Simulation summary

Calculations on PbSe2Sn in P21/m, monoclinic with r²SCAN+rVV10 yield a mean distance from the Se site to its first shell of neighbours of 2.945 Å.
With DFT-PBEsol, we obtain for AlLaO5Ti in C2/c, monoclinic a volume of 12.4 Å³/atom.
Calculations on Cu3Ni4Zn in I4/mmm, tetragonal with DFT-r2SCAN (remark: doubtful: the average over energy may be far from the value at the Fermi level itself, and can even change the other way) yield a density of states within about 0.2 eV of the Fermi level of 1.174 states/eV per atom.
Calculations on HfO8Ta3 in Pmmm, orthorhombic with MACE-MPA-0 (machine-learned potential) yield an energy relative to the I4/mmm order of -0.304 meV/atom.
Calculations on AlGa4InP6 in Pmm2, orthorhombic with GFN1-xTB (tight binding) yield an elastic Debye temperature of 369.0 K.
Calculations on HfZr in P-6m2, hexagonal (ε_biax = +1% in the (0001) plane) with SevenNet-l3i5 (machine-learned potential) yield a volume of 23.2 Å³/atom.
With PET-OMat-S+D3(BJ) (machine-learned potential), we obtain for C12H8AuN5O3 in C2, monoclinic (ε_biax = -0.75% in the (001) plane) a volume of 11.1 Å³/atom.
With MS2, we obtain for Cu4Pb2SSeTe4 in Cm, monoclinic (remark: doubtful: it includes the strain energy of another functional's geometry) a formation energy of -0.08 eV/atom.
With DFT-r2SCAN, we obtain for GeS4Sc6Sn in C2/m, monoclinic (+1% [010] uniaxial strain) a calculated band gap of 0.00 eV.
With DFT-PBEsol, we obtain for Hf5TiRh8In2 in P2/m (-1.2% biaxial strain in the (100) plane) a density of states within about 0.4 eV of the Fermi level of 0.747 states/eV per atom, an energy relative to the unstrained cell of 4.083 meV/atom and a mean in-plane stress, positive in tension of -3.252 GPa.
With DFT-r2SCAN, we obtain for Bi2LaInO6 in R3 a formation energy of -2.01 eV/atom.
Calculations on Pt4Ni2Pd3 in Immm with DFT-r2SCAN yield a volume of 14.3 Å³/atom.
Calculations on BiCa2GaS5 in Cmc21, orthorhombic (pressurized to 6 GPa) with PBE0-1/3 yield a calculated smallest direct gap of 3.944 eV.
In experiments on unstrained GeO2 (P42/mnm), the volume is 9.22 Å³/atom (diffraction). With DFT-PBEsol, we obtain for alpha-cristobalite GeO2 in P41212, tetragonal (-1.6% [110] uniaxial strain) a volume of 14.7 Å³/atom.
Calculations on Mg2P2Pd5 in P4/mmm, tetragonal with MS-B86bl yield a formation energy of -0.69 eV/atom.
Calculations on BiSbU in P4/nmm, tetragonal (ε_biax = +3.6% in the (100) plane) with DFT-PBEsol yield a magnetic moment of 0.65 μB/atom.
With DFT-r2SCAN, we obtain for PdSc2Zn in Fm-3m, cubic (remark: doubtful: differences from other cells or methods may come from unequal k-meshes, smearings or other settings) a lowest optical phonon at the zone centre (negative if imaginary) of 78.26 cm⁻¹.
With LAK, we obtain for Ti3MoAl2 in P4/mmm (at 2 GPa) a density of states within about 0.2 eV of the Fermi level of 0.594 states/eV per atom.
Calculations on RuCo5 in Cmmm with DFT-PBEsol (remark: doubtful) yield a largest spin moment on one atom of 1.227 μB.
Calculations on Au3Pt5 in R-3m, rhombohedral with MACE-MPA-0 (machine-learned potential) yield a volume of 16.4 Å³/atom.
With rVV10, we obtain for CS2 in P42/mnm (+0.75% biaxial strain in the (001) plane) (remark: doubtful) a hole mass (harmonic mean over directions) of 1.097 m_e.
Calculations on SeSnTe in P1, triclinic with HSE06+D3(BJ) (remark: doubtful: it includes the strain energy of another functional's geometry) yield a formation energy of -0.20 eV/atom.
Calculations on HfCrRuAl in F-43m (spins parallel) with DFT-PBEsol yield a magnetic moment of 0.74 μB/atom.
With HSE06+D3, we obtain for C6H7FO3 in P1 (at 2 GPa) a longest distance from C to its first shell of neighbours of 1.088 Å and a change in volume of -9.217 %.